Within GGA-PBE, cubic Hf4C3N (Pm-3m) ((001) in-plane biaxial strain of +2.4%) is found to have a calculated band gap of 0.00 eV.
trigonal Ba2SbI (P3m1) was studied in B3PW91, where its calculated band gap equals 2.62 eV.
cubic OsPb (P2_13) was studied in r2SCAN meta-GGA (remark: doubtful: the gap is so narrow that the bands may be crossed or inverted), where its calculated band gap equals 0.13 eV.
Within rev-vdW-DF2, CdCl2-type NiCl2 (R-3m) (+2% biaxial strain in the (0001) plane, other dimensions held) is found to have a calculated band gap of 0.86 eV. In the lab, unstrained NiCl2 (R-3m) shows a band gap of 4.7 eV (single crystal, 100 K, photoconductivity).
Within PBE+D3(BJ), trigonal elemental selenium (P3_121) ((0001) in-plane biaxial strain of -1.5%) is found to have a calculated band gap of 0.34 eV. In experiments on unstrained Se (P3121), the band gap is 1.8 eV (298 K).
Within GGA-PBEsol, tetragonal VWO5 (I4mm) (20 GPa) is found to have a calculated band gap of 0.00 eV.
Within HSE06@PBE, rhombohedral RbLuSe2 (R-3m) is found to have a calculated band gap of 2.91 eV.
Within GGA-PBEsol, tetragonal Nb4Ag (I4/mmm) is found to have a calculated band gap of 0.00 eV.
Within GGA-PBEsol, orthorhombic Pb3VN3 (Cmcm) (using the Ca3VN3 cell parameters) is found to have a calculated band gap of 0.00 eV.
Within r2SCAN meta-GGA, CoNi7Ge4Si4 (Pm) (+2% biaxial strain in the (010) plane, other dimensions held) is found to have a calculated band gap of 0.00 eV.
Within HSE06 hybrid DFT, trigonal ScGaP2 (P3m1) is found to have a calculated band gap of 1.65 eV.
monoclinic Ta3V (P2/m) (+1.6% biaxial strain parallel to (001), zero out-of-plane strain) was studied in DFT-LDA, where its calculated band gap equals 0.00 eV.
Within GGA-PBE, CaZnF2I2 (R-3m) is found to have a calculated band gap of 2.97 eV.
Within GW (G0W0 from PBE), tetragonal Zn2STe (P-4m2) is found to have a calculated band gap of 1.57 eV. In the lab, ZnS0.5Te0.5 (alloy) shows a band gap of 2.36 eV.
Within LAK, a nanosheet of HSnPS3 is found to have a calculated band gap of 2.48 eV.
Ru3IrO8 (C2/m) (+1.5% biaxial strain in the (001) plane) was studied in GGA-PBEsol, where its calculated band gap equals 0.00 eV.